compound & space group & case & functional & remark & work function [eV] & lab value \\
\hline
Y8ZnAl2 & C2/m & (100) surface, 8.8 Å film & r²SCAN+SOC & - & 3.24 & - \\
(101)-oriented Y$_{5}$Sc$_{4}$Rh$_{4}$ surface & I4/m & 11.8 Å thick layer & PBEsol & - & 3.09 & - \\
(100)-oriented LaOsGe$_{3}$ surface & I4mm & 4.4 Å thick layer & rMS-RPBEl & - & 3.95 & - \\
TaWAu & - & (100) film, about 8 Å thick, with Pt for the outermost Au & HSE06 & - & 4.19 & - \\
PtTe$_{2}$ & P6$_{3}$mc & ultrathin sheet, 3-layer slab & SG4 & doubtful & 4.20 & PtTe2 (1T, P-3m1): work function = 4.65 eV (single crystal, (001) face, ultraviolet photoelectron spectroscopy) \\
MgZnIn & - & film, in (11$\bar{2}$0) orientation,, with a thickness of about 9 Å & WC & - & 3.81 & - \\
(110)-oriented ordered Hf$_{0.5}$Ti$_{0.5}$Ge$_{2}$ surface & C2/m & 8.9 Å thick layer & optB88-vdW & - & 4.29 & - \\
(001)-oriented HfPtGe surface & Pnma & 15.3 Å thick layer & WC & - & 4.03 & - \\
(110)-oriented ScTiCo$_{2}$ surface & P4/mmm & 4.2 Å thick layer & r2SCAN & doubtful & 3.81 & - \\
(100)-oriented SrAgZn$_{2}$In surface & Imm2 & 6.5 Å thick layer & HSE06 & - & 3.38 & - \\
(100)-oriented CaMgBi surface & I4/mmm & 9.0 Å thick layer & v2-sregTM & - & 3.68 & - \\
SnAsSe3 & R3m & sheet, 1 layer & HSE06+D3(BJ) & - & 5.16 & - \\
(110)-oriented MnP-type ZrTe surface & - & 8.3 Å thick layer & r2SCAN & doubtful & 3.77 & - \\
(110)-oriented AgCuSn surface & F$\bar{4}$3m & 10.7 Å thick layer & optB86b-vdW & - & 4.63 & - \\
(11$\bar{2}$0)-oriented Ti$_{3}$MoC$_{3}$N surface & R3m & 7.6 Å thick layer & LDA & - & 4.09 & - \\
(110)-oriented CoNi$_{4}$ surface & I4/m & 3.9 Å thick layer & HSE06 & - & 3.96 & - \\
epsilon-Ti2N & P42/mnm & (110) surface, 3.5 Å film & r2SCAN & - & 3.72 & - \\
(100)-oriented Th$_{2}$NSbO surface & I$\bar{4}$m2 & 8.0 Å thick layer & LDA & - & 3.09 & - \\
(110)-oriented VMn$_{2}$Zn surface & P4/mmm & 8.2 Å thick layer & LDA & doubtful & 4.81 & - \\
Sc2MoSi2 & P4/mbm & (100) surface, 6.7 Å film & HSE06 & - & 3.72 & - \\
PdNiSn & P-62m & (10-10) surface, 12.2 Å film & r2SCAN & - & 4.69 & - \\
(010)-oriented BaPtZn$_{3}$ surface & Cmc2$_{1}$ & 18.0 Å thick layer & r2SCAN & doubtful: the cells may differ in a second way, such as a distortion that only some of them made, so their differences needn't come from the stated change & 2.81 & - \\
(001)-oriented Al$_{12}$Si surface & Im$\bar{3}$ & 7.6 Å thick layer & LDA & - & 4.20 & - \\
(10$\bar{1}$0)-oriented Sr$_{5}$Mg surface & P$\bar{6}$2m & 18.2 Å thick layer & r2SCAN & - & 2.54 & - \\